{"formula": "MnP-type platinum monogermanide", "sg": "Pnma", "expt.": "volume 16.14 Å³/atom (diffraction)", "xc": "rev-vdW-DF2", "volume [Å³ per atom]": 16.6}
{"formula": "CaY2Ge4O12", "sg": "Cmme", "xc": "HSE06 hybrid DFT", "calculated band gap [eV]": 5.23}
{"formula": "defect chalcopyrite ZnGa2Se4", "sg": "I-4", "xc": "Boltzmann equation in the hybrid HSE06", "share of the lattice thermal conductivity that is tunnelling between modes at 300 K by the Boltzmann equation in HSE06 [%]": 0.64, "ratio of the best direction's lattice thermal conductivity to the worst's at 300 K by the Boltzmann equation in HSE06": 1.44, "lattice thermal conductivity in its worst direction at 300 K by the Boltzmann equation in HSE06 [W/(m K)]": 7.65, "mean width of the phonons, as a share of their frequency, at 300 K by the Boltzmann equation in HSE06 [%]": 0.71, "mean lattice thermal conductivity in HSE06 at 300 K [W/(m K)]": 8.76}
{"formula": "Mn2VO5", "sg": "C2/c", "xc": "r2SCAN meta-GGA", "calculated band gap [eV]": 0.33}
{"formula": "RhTaO4", "sg": "I4_1md", "xc": "r²SCAN's bands fitted to HSE06's (with spin-orbit coupling)", "band gap of the bands used, in HSE06 with spin-orbit coupling [eV]": 2.71}
{"formula": "tantalum disilicide", "sg": "I4/mmm", "xc": "r2SCAN meta-GGA", "net moment [μB per atom]": 0.00}
{"formula": "ordered ZnSe0.75S0.25", "sg": "R3m", "xc": "HSE06 hybrid DFT", "calculated band gap [eV]": 2.40}
{"formula": "Hf2O", "sg": "Pnnm", "xc": "r2SCAN meta-GGA", "plasma energy in r2SCAN [eV]": 3.17, "resistivity at 300 K of a square wire 8 nm wide in r2SCAN [μΩ cm]": 39.8, "phonon-limited resistivity at 77 K by Ziman's formula in r2SCAN [μΩ cm]": 3.72, "Drude lifetime of the electrons at 300 K in r2SCAN [fs]": 18.7, "rise of the phonon-limited resistivity with temperature at 300 K in r2SCAN [% per K]": 0.381, "ratio of the highest to the lowest resistivity by direction": 2.00}